Mo$_3$S$_5$Se (Cm, No. 8)
functional: DFT-LDA
calculated E$_g$^dir: 1.307 eV

zinc-blende ZnSe (F-43m)
functional: r²SCAN
calculated E$_g$^dir: 1.710 eV
experiment: band gap 2.58 eV (298 K)

chalcopyrite MgSnAs2 (I-42d), (110) surface, 8.6 Å film
functional: HSE06@PBE
calculated E$_g$^dir: 1.747 eV

2H-gallium phosphide, (10$\bar{1}$0) facet, 16.8 Å slab
functional: PBE0@PBE
calculated E$_g$^dir: 2.892 eV
experiment: GaP (wurtzite, P63mc): band gap 2.13 eV (nanostructure, 4 K)